Calculated properties

PbN₃Cl (P2₁/m), uniaxial strain ε = +1.6% along [001] by r2SCAN => volume 17.3 Å³/atom
TaNb4N5 (P-6m2) by LDA (VWN) => density of states within about 0.2 eV of the Fermi level 0.114 states/eV per atom
MgLa2ZrO6 (R-3), on the lattice of MgLa2TiO6 by HSE06 (remark: without LO-TO splitting) => highest zone-center phonon 794 cm-1
BaCdMgTe3 (Cmcm) by MVS => electron effective mass 0.44 m_e
B2 MnRh, (110) plane strained biaxially by +0.8% by r2SCAN => density 9.399 g/cm³, mean distance to the nearest neighbour 2.614 Å, shortest distance from Mn to its first shell of neighbours 2.614 Å, longest distance from Mn to its first shell of neighbours 2.638 Å, strain normal to the (110) plane -0.590 %
Ta₂NbC₂ (C2/c) by TM (remark: doubtful: it includes the strain energy of another functional's geometry) => formation energy -0.67 eV/atom
Ag₃LuBr₆ (R3) by PBEsol => calculated band gap 1.79 eV
V₇Cr (I4/mmm) by PBEsol => lowest optical phonon at the zone centre (negative if imaginary) 152.8 cm⁻¹
CaAg4P2 (Cmmm), +1.6% biaxial strain in the (001) plane by MS-B86bl => density of states within about 0.2 eV of the Fermi level 0.258 states/eV per atom
Ca₄SrO₅ (I4/m) by rigid-ion Morse (force field) (remark: without LO-TO splitting) => highest zone-center phonon 500 cm-1
Li₂InGaSe₄ (I-4) by PET-OMat-S+D3(BJ) (machine-learned potential) => formation energy -0.89 eV/atom
Ta₂NbMn₃Co₃Ga₃ (Imm2) by PBEsol => density of states within about 0.4 eV of the Fermi level 0.533 states/eV per atom, shear modulus (Hill average) 114.0 GPa, Young's modulus (Hill average) 293.9 GPa, highest zone-centre vibration of the computed cell 292.0 cm⁻¹, energy of mixing from TaMnCoGa and NbMnCoGa in the F-43m structure -0.223 meV/atom, Poisson's ratio (Hill average) 0.289
Pt₄SeS₃ (I-42m) by HISS => energy of mixing from PtS and PtSe in the P42/mmc structure 17.08 meV/atom
MgNi₂Si₂ (I4/mmm) by SCAN => calculated band gap 0.00 eV
D022 VPt₃ (I4/mmm), uniaxial strain ε = +1.5% along [110] by r2SCAN => lattice constant a 3.889 Å, lattice constant c 7.846 Å, density 17.81 g/cm³, mean distance to the nearest neighbour 2.729 Å, shortest distance from V to its first shell of neighbours 2.729 Å, longest distance from V to its first shell of neighbours 2.771 Å [measured: unstrained VPt3 (I4/mmm): a = 3.846, c = 7.796 Å]
CaAg₂ (Imma) by optB88-vdW => density of states within about 0.2 eV of the Fermi level 0.379 states/eV per atom